Simulation summary

(110) fcc titanium surface, 10.0 Å thick layer by PBEsol => mean NN distance 2.770 angstrom, distance between the top and bottom atomic planes of the slab 8.343 angstrom, shortest interatomic distance d_min 2.729 angstrom
(001) lithium aluminate surface (P4₁2₁2), 6.3 Å thick layer by PBEsol+D3 => calculated Eg 3.80 eV
(010) Zr₄CN₃ surface (C2/m), 8.1 Å thick layer by PBEsol => electronic DOS in a window of about ±0.2 eV centered on the Fermi energy 0.399 states/eV per atom
VNbTa₁₀ (C2/m) by PBEsol => electronic DOS in a window of about ±0.4 eV centered on the Fermi energy 1.311 states/eV per atom, mixing enthalpy with respect to P2/m Ta₅Nb and P2/m Ta₅V 2.099 meV/atom
minrecordite ZnCaC₂O₆ by MACE-MPA-0 (machine-learned potential) => formation energy from the elements -2.02 eV atom⁻¹
Cd6TeS3Se2 (Cm), neutral Se vacancy (site 1 of 2), 36-atom cell, from the pure elements by PBE => energy of formation 2.31 eV
cesium tin(IV) iodide double perovskite by PBE => average volume per atom 48.5 A^3/atom; vs lab value: volume = 43.67 Å³/atom (293 K, diffraction)
Cu7Zn (P2/m), Fe substituting for Cu (site 1 of 5), 1 in 28 by MACE-MPA-0 (machine-learned potential) => substitution energy E_sub 0.71 eV
NiTeSe (P3m1), (11-20) surface, 7.4 Å film by PBEsol => electronic DOS in a window of about ±0.2 eV centered on the Fermi energy 0.638 states/eV per atom
ordered Ge₀.₇₅Si₀.₂₅ (R3m), substitutional arsenic on the silicon site, substituted fraction x = 1/7 by LDA (remark: doubtful) => substitution energy E_sub 0.60 eV
(100) HfCo₂Si₂ surface (I4/mmm), 3.7 Å thick layer by r2SCAN => work function 4.73 eV
(112̄0) AlInPAs surface (P3m1), 8.1 Å thick layer by HSE06@PBE => valence band maximum below the vacuum level 5.68 eV
Ta2Se (P4/nmm), Te substituting for Se, 1 in 8 by optB88-vdW => electronic DOS in a window of about ±0.4 eV centered on the Fermi energy 0.557 states/eV per atom
tetragonal SrTiO3 (I4/mcm) by PBEsol => direction-averaged optical dielectric constant 6.372, orientationally averaged refractive index in the long-wavelength limit 2.524; vs lab value: SrTiO3 (Pm-3m): electronic permittivity = 6.1 (refractive index squared); SrTiO3 (cubic, Pm-3m): refractive index = 2.4082 (at 589 nm)
MgGeTi2O6 (R3), neutral Mg interstitial, 40-atom cell, from the pure elements by r2SCAN (remark: doubtful: it includes the strain energy of another functional's geometry) => energy of formation 0.19 eV
molybdenum mononitride (P6₃/mmc), substitutional oxygen on the nitrogen site, substituted fraction x = 1/16 by WC => electronic DOS in a window of about ±0.4 eV centered on the Fermi energy 0.455 states/eV per atom
HfZrO4 (P21/m), neutral Hf vacancy, 24-atom cell by PBE => average outward breathing displacement of the defect's nearest neighbours 0.117 angstrom, greatest distance moved by any host atom 0.213 angstrom
(0001) ilmenite nickel titanate surface (R3̄), 4.6 Å thick layer by PET-OMat-S (machine-learned potential) => surface energy σ 1.75 J/m^2
lanthanum trialuminide, (0001)-oriented film, about 9 Å thick, with gold in place of the outermost aluminum by PBEsol => mean NN distance 2.804 angstrom, out-of-plane distance between the outermost atoms 7.102 angstrom, minimum distance d_min from a substitution site to any atom in the rest of the slab 2.702 angstrom
(110) aluminum antimonide surface, 8.7 Å thick layer by HSE06 => electron affinity 3.91 eV; vs lab value: electron affinity = 3.6 eV (single crystal, (110) face, 300 K)
Mg₂Rb₂Br₃I₃ (P6̄m2) by PBEsol => maximum phonon frequency at Γ (simulation cell) 305.8 cm-1
Ag, (111) film, about 12 Å thick by PW91 => work function 4.51 eV
Na4Mg4SbP3 (Cm) by r2SCAN => effective mass of electrons 0.17 m0
β-Ge3N4 (P63/m), (0001) surface, 4.6 Å film by PBEsol => surface energy σ 2.24 J/m^2
α-MoO3 (Pnma), sheet, 2 layers by rev-vdW-DF2 => mean NN distance 1.769 angstrom, out-of-plane distance between the outermost atoms 13.50 angstrom, average interlayer spacing 7.194 angstrom
Hg2ZnTe3 (Imm2) by r2SCAN (remark: doubtful: the gap is so narrow that the bands may be crossed or inverted) => calculated Eg 0.12 eV
(112̄0) BAlAsBi surface (R3m), 3.9 Å thick layer by LDA => surface energy σ 0.72 J/m^2
Zn2SSe (P3m1), under +3% of biaxial strain in the (0001) plane by PBE => unit-cell edge length a 4.067 angstrom, unit-cell edge length c 6.382 angstrom
AlCuNi (P3m1), neutral nitrogen interstitial defect, 27 atoms/cell by optB88-vdW => electronic DOS in a window of about ±0.4 eV centered on the Fermi energy 0.557 states/eV per atom
(010) Co₂Fe₃ surface (Fmmm), 6.0 Å thick layer by PBEsol (remark: doubtful) => magnetic moment 2.32 Bohr magnetons per atom
ordered Sn₀.₅Ge₀.₅C (P3m1), substitutional antimony on the germanium site (site 1 of 2), x_Sb = 25% by HSEsol => calculated largest spacing between adjacent energy levels near the Fermi level 1.097 eV, calculated energy of the lowest unoccupied state relative to the highest occupied state 0.000 eV
(0001) InMo₃Te₃ surface (P6₃/m), 4.6 Å thick layer by r2SCAN => calculated Eg 0.00 eV; vs lab value: bulk InMo3Te3 (P63/m): band gap = 0 eV (a metal, no gap)